{"compound": "AgLaO₂", "space_group": "R3̄m, rhombohedral", "method": "DFT (PBEsol)", "lattice parameter a [Å]": 3.796, "unit-cell parameter c [Å]": 18.19, "ρ_calc [g/cc]": 6.120, "average nearest-neighbor distance [Å]": 2.115, "min. La–1NN distance [Å]": 2.415, "largest La–ligand distance in the first coordination shell [Å]": 2.415}
{"compound": "ordered Ga₀.₅Al₁.₅O₃", "space_group": "R3̄, rhombohedral", "system": "-3% [0001] uniaxial strain", "method": "DFT (PBEsol)", "lattice parameter a [Å]": 4.871, "unit-cell parameter c [Å]": 13.49, "ρ_calc [g/cc]": 4.434, "average nearest-neighbor distance [Å]": 1.857, "min. O–1NN distance [Å]": 1.835, "largest O–ligand distance in the first coordination shell [Å]": 2.021}
{"compound": "Mn2ZnAl", "space_group": "P4/mmm", "method": "DFT (PBEsol)", "lattice parameter a [Å]": 2.711, "unit-cell parameter c [Å]": 6.947, "ρ_calc [g/cc]": 6.579, "average nearest-neighbor distance [Å]": 2.586, "min. Mn–1NN distance [Å]": 2.586, "largest Mn–ligand distance in the first coordination shell [Å]": 2.711}
{"compound": "MoP", "space_group": "P-6m2", "system": "+2.4% biaxial strain in the (0001) plane", "method": "DFT (PBEsol)", "lattice parameter a [Å]": 3.285, "unit-cell parameter c [Å]": 3.128, "ρ_calc [g/cc]": 7.210, "average nearest-neighbor distance [Å]": 2.458, "min. Mo–1NN distance [Å]": 2.458, "largest Mo–ligand distance in the first coordination shell [Å]": 2.458, "observed": "unstrained MoP (P-6m2): density = 7.34 g/cm³; unstrained MoP (WC type, hexagonal, P-6m2): a = 3.23, c = 3.207 Å"}
{"compound": "Sn₃In₃ZrCa", "space_group": "P4mm, tetragonal", "method": "DFT (PBE)", "lattice parameter a [Å]": 4.585, "unit-cell parameter c [Å]": 9.622, "ρ_calc [g/cc]": 6.830, "average nearest-neighbor distance [Å]": 3.212}
{"compound": "MoZrO₅", "space_group": "I4mm, tetragonal", "method": "DFT (PBEsol)", "lattice parameter a [Å]": 5.278, "unit-cell parameter c [Å]": 9.708, "ρ_calc [g/cc]": 3.281, "average nearest-neighbor distance [Å]": 1.859}
{"compound": "NiMgO₂", "space_group": "R3̄m, rhombohedral", "method": "DFT (PBEsol)", "lattice parameter a [Å]": 2.980, "unit-cell parameter c [Å]": 14.19, "ρ_calc [g/cc]": 5.248, "average nearest-neighbor distance [Å]": 2.088}
{"compound": "ordered Sn₀.₁₂₅Ge₀.₈₇₅Se", "space_group": "Cm, monoclinic", "method": "r2SCAN+rVV10", "lattice parameter a [Å]": 9.061, "lattice parameter b [Å]": 7.688, "unit-cell parameter c [Å]": 11.11, "ρ_calc [g/cc]": 5.402, "average nearest-neighbor distance [Å]": 2.564, "conventional unit cell angle β [°]": 90.06}
{"compound": "Sb", "space_group": "Pm-3m", "method": "r2SCAN meta-GGA", "lattice parameter a [Å]": 3.094, "ρ_calc [g/cc]": 6.827, "average nearest-neighbor distance [Å]": 3.094, "shortest Sb nearest-neighbor distance [Å]": 3.094, "observed": "a = 3.16 Å (diffraction); Sb (trigonal, R-3m): density = 6.62 g/cm³ (293 K)"}
{"compound": "WSTe", "space_group": "Pm, monoclinic", "system": "-1% [010] uniaxial strain", "method": "r2SCAN+D3(BJ)", "lattice parameter a [Å]": 5.918, "lattice parameter b [Å]": 3.299, "unit-cell parameter c [Å]": 13.63, "ρ_calc [g/cc]": 8.575, "average nearest-neighbor distance [Å]": 2.533, "min. W–1NN distance [Å]": 2.397}
{"compound": "Ga₇CoLa₂", "space_group": "P4̄m2, tetragonal", "method": "DFT (PBE)", "lattice parameter a [Å]": 4.295, "unit-cell parameter c [Å]": 10.73}
{"compound": "SnGeSi₂O₈", "space_group": "Immm, orthorhombic", "system": "at 3 gigapascals", "method": "DFT (PBEsol)", "lattice parameter a [Å]": 5.737, "lattice parameter b [Å]": 6.126, "unit-cell parameter c [Å]": 6.280, "ρ_calc [g/cc]": 5.650, "average nearest-neighbor distance [Å]": 1.819, "min. O–1NN distance [Å]": 1.775}
{"compound": "Al₃In₃N₄P₂", "space_group": "P3m1, trigonal", "method": "PBE+D3(BJ)", "lattice parameter a [Å]": 3.231, "unit-cell parameter c [Å]": 20.30, "ρ_calc [g/cc]": 4.915, "average nearest-neighbor distance [Å]": 2.125}
{"compound": "Ga₄TeSeS₂", "space_group": "P3m1, trigonal", "system": "biaxially strained by -0.8% in the (0001) plane", "method": "PBE+D3(BJ)", "lattice parameter a [Å]": 3.744, "unit-cell parameter c [Å]": 15.90, "ρ_calc [g/cc]": 4.726, "average nearest-neighbor distance [Å]": 2.444, "min. Se–1NN distance [Å]": 2.475, "largest Se–ligand distance in the first coordination shell [Å]": 2.475}
{"compound": "ferroelectric orthorhombic hafnium(IV) oxide", "method": "DFT (PBE)", "lattice parameter a [Å]": 5.268, "lattice parameter b [Å]": 5.048, "unit-cell parameter c [Å]": 5.079, "ρ_calc [g/cc]": 10.35, "shortest Hf nearest-neighbor distance [Å]": 2.039, "observed": "HfO2 (phase not stated): density = 10.108 g/cm³ (X-ray diffraction)"}
{"compound": "ordered TaSi₀.₅Ge₀.₅", "space_group": "Pmmm, orthorhombic", "system": "at 1.5 gigapascals", "method": "DFT (PBE)", "lattice parameter a [Å]": 3.569, "lattice parameter b [Å]": 3.836, "unit-cell parameter c [Å]": 4.761, "ρ_calc [g/cc]": 11.79, "average nearest-neighbor distance [Å]": 2.620, "min. Ge–1NN distance [Å]": 2.620}
{"compound": "ordered W₀.₅Mo₀.₅N", "space_group": "P3̄m1, trigonal", "method": "DFT (PBE)", "lattice parameter a [Å]": 2.852, "unit-cell parameter c [Å]": 5.739, "ρ_calc [g/cc]": 12.64, "average nearest-neighbor distance [Å]": 2.181, "min. N–1NN distance [Å]": 2.178, "largest N–ligand distance in the first coordination shell [Å]": 2.190}
{"compound": "WTaSe₂Te₂", "space_group": "P3m1, trigonal", "system": "biaxially strained by +1% in the (0001) plane", "method": "rev-vdW-DF2", "lattice parameter a [Å]": 3.522, "unit-cell parameter c [Å]": 13.48, "ρ_calc [g/cc]": 8.917, "average nearest-neighbor distance [Å]": 2.651, "min. W–1NN distance [Å]": 2.582, "largest W–ligand distance in the first coordination shell [Å]": 2.745}
{"compound": "ordered MnS₀.₅Se₀.₅", "space_group": "P4mm, tetragonal", "system": "biaxially strained by +0.5% in the (001) plane", "method": "rVV10", "lattice parameter a [Å]": 3.993, "unit-cell parameter c [Å]": 5.268, "ρ_calc [g/cc]": 4.366, "average nearest-neighbor distance [Å]": 2.394, "min. Se–1NN distance [Å]": 2.493, "largest Se–ligand distance in the first coordination shell [Å]": 2.493}
{"compound": "Zr₃CaSr₂O₉", "space_group": "P4/mmm, tetragonal", "system": "at 4.5 gigapascals", "method": "DFT (PBEsol)", "lattice parameter a [Å]": 4.087, "unit-cell parameter c [Å]": 12.26, "ρ_calc [g/cc]": 5.131, "average nearest-neighbor distance [Å]": 2.208, "mean bond length between the Zr site and its 6 nearest neighbours [Å]": 2.044}
{"compound": "SnMn₅NdTm", "space_group": "Cmcm, orthorhombic", "method": "DFT (PBE)", "lattice parameter a [Å]": 4.032, "lattice parameter b [Å]": 16.04, "unit-cell parameter c [Å]": 9.244}
{"compound": "body-centered cubic elemental tantalum", "system": "at 4 gigapascals", "method": "DFT (PBEsol)", "lattice parameter a [Å]": 3.262, "ρ_calc [g/cc]": 17.31, "average nearest-neighbor distance [Å]": 2.825, "min. Ta–1NN distance [Å]": 2.825, "largest Ta–ligand distance in the first coordination shell [Å]": 2.825, "ΔV/V [%]": -1.870, "observed": "Ta (Im-3m) at ambient pressure: density = 16600 kg/m³, or 16.6 g/cm³ (at STP); Ta (body-centered cubic, Im-3m) at ambient pressure: a = 3.303 Å (293 K)"}
{"compound": "W3Re", "space_group": "P2/m", "system": "+1% biaxial strain in the (001) plane", "method": "DFT (PBEsol)", "lattice parameter a [Å]": 2.747, "lattice parameter b [Å]": 4.479, "unit-cell parameter c [Å]": 5.151, "ρ_calc [g/cc]": 19.64, "average nearest-neighbor distance [Å]": 2.691, "min. W–1NN distance [Å]": 2.686}
{"compound": "Cu3Zn3OS5", "space_group": "P3m1", "system": "at 1 GPa", "method": "PBE+D3(BJ)", "lattice parameter a [Å]": 3.695, "unit-cell parameter c [Å]": 17.28, "ρ_calc [g/cc]": 4.577, "average nearest-neighbor distance [Å]": 2.138, "min. S–1NN distance [Å]": 1.657, "largest S–ligand distance in the first coordination shell [Å]": 2.358}